Calculated properties

TaSiC$_2$ in #160
functional: PET-MAD-S 1.6 (machine-learned potential)
Voigt–Reuss–Hill shear modulus: 105.4 GPa
polycrystalline Young's modulus (Hill): 270.3 GPa
single-crystal elastic constant C11: 366.4 GPa
single-crystal elastic constant C12: 88.28 GPa
single-crystal elastic constant C13: 137.8 GPa
single-crystal elastic constant C33: 411.0 GPa

Cd3SSeTe in Imm2, no. 44, -1% (001) biaxial strain
functional: PET-OMAD-S (machine-learned potential)
elastic strain energy: 0.799 meV/atom
mean biaxial stress (tension positive): -0.439 GPa

Tl$_4$AuNiLa in #62
functional: PBE
formation energy: -0.17 eV/atom

CdBeSSe in P3m1
functional: PBE
electron effective mass m*: 0.16 m_e

CuCdO$_2$ in #160
functional: SevenNet-l3i5 (machine-learned potential)
volume per atom: 14.3 Å³/atom

Fe$_3$Mn$_3$Ge$_2$ in #187, [0001] axis strained by -4.5%, remaining dimensions unchanged
functional: PBEsol
magnetization M: 1.21 μ_B/atom

WTa$_4$N$_4$Cl$_4$ in #156, pressurized to 6 GPa
functional: rev-vdW-DF2
lattice constant a: 3.096 Å
cell parameter along the c axis: 23.95 Å
mass density: 9.234 g/cm^3
average nearest-neighbor distance: 2.202 Å
d$_{min}$(Ta–first shell): 1.957 Å
first-shell Ta bond distance (max.): 2.029 Å

ordered In$_{0.2}$Ga$_{0.8}$P$_{0.4}$Sb$_{0.6}$ in #160
functional: r2SCAN+rVV10
remark: doubtful
N(E) within ~0.2 eV of E$_F$: 0.022 states/eV per atom

Bi$_2$Te$_2$S in #160
functional: RPBE+D3
computed bandgap: 0.75 eV
expt.: Bi2Te2S (R-3m): band gap 0.22 eV (polycrystal, from the Seebeck coefficient against temperature)

WHfN$_2$ in #174
functional: SevenNet-l3i5 (machine-learned potential)
remark: without LO-TO splitting
ω$_{max}$(Γ): 671 cm⁻¹

ordered Nb$_{0.25}$Ta$_{0.75}$O$_2$ in #8
functional: r2SCAN
computed bandgap: 0.00 eV

GaInPtLi in #216
functional: PBE
lowest zone-center optical phonon frequency (negative if imaginary): 104.3 cm⁻¹

PtSnS$_4$ in #156, (0001) biaxial strain, ε = +0.8%
functional: LDA
elastic strain energy: 1.435 meV/atom
mean biaxial stress (tension positive): 1.500 GPa

BiSb$_3$SeTe$_5$ in #8, (001) biaxial strain, ε = -3%
functional: PBEsol+D3
computed minimum vertical band gap: 0.314 eV

β-Ge3N4 in P63/m, +1% biaxial strain in the (0001) plane
functional: r2SCAN+D3(BJ)
elastic strain energy: 3.346 meV/atom
mean biaxial stress (tension positive): 4.343 GPa

Sr$_2$K$_5$Sb$_3$ in #139
functional: LDA
volume per atom: 38.4 Å³/atom